Simulation summary

BaCa2La (space group P4/mmm) by DFT (PBEsol) (remark: without LO-TO splitting) → top optical phonon 147 cm-1
PbSi4C5 (space group I-4) by hybrid DFT (HSE06) → computed smallest direct gap 3.285 eV
Mg2ZnAsClI2 (space group Pm) by DFT (PBEsol) → elastic Debye temperature 153.4 K
Mg4SbAs7 (space group P1) by DFT (r2SCAN) → volume 27.9 Å³/atom
Ti2V (space group P-3m1) by DFT-LDA → energy of formation 0.09 eV/atom
AlGa3TiO8 (space group Cm), at 5 GPa by DFT (r2SCAN) → computed smallest direct gap 3.107 eV
In2AlN3 (space group I-4m2), biaxially strained by +1.5% in the (001) plane by GLLB-SC → computed band gap 1.32 eV
K3AlP2 (space group Ibam), biaxially strained by +2.4% in the (001) plane by r2SCAN+D4 → energy relative to the unstrained cell 4.692 meV/atom, mean in-plane stress, positive in tension 1.052 GPa
CdHgZn2Se4 (space group P-42m) by MACE-MPA-0 (machine-learned potential) → bulk modulus 47 GPa
LiAgGa2Te4 (space group I-4), uniaxial ε_[110] = +3.6%, ε_⊥ = 0 by r2SCAN+D4 → energy relative to the unstrained cell 7.074 meV/atom, uniaxial stress, positive in tension 2.046 GPa
B1 CdS, biaxially strained by +1% in the (110) plane by MACE-MPA-0 (machine-learned potential) (remark: without LO-TO splitting) → top optical phonon 124 cm-1; vs lab value: CdS (F-43m): highest zone-centre phonon = 246 cm⁻¹ (film, 4.1 nm, 100 K, in situ resonant Raman)
Mg2Zn4SSe2Te3 (space group Pm) by DFT (r2SCAN) → density 4.639 g/cm³, mean distance to the nearest neighbour 2.496 Å, lattice constant a 7.306 Å, lattice constant b 4.202 Å, lattice constant c 10.29 Å, β of the conventional cell 90.02 °
MoW3Ir2Cu2 (space group C222) by TM (remark: doubtful: it includes the strain energy of another functional's geometry) → energy of formation 0.14 eV/atom
Cs4Sn3PbSb4 (space group P3m1) by hybrid DFT (HSE06) → computed band gap 0.49 eV
TiTa2Mo5 (space group I4/mmm) by DFT (PBEsol) → phonon-limited resistivity at 300 K 5.7 μΩ cm
Pb4CdSe2Te3 (space group R3m) by DFT-LDA → volume 28.9 Å³/atom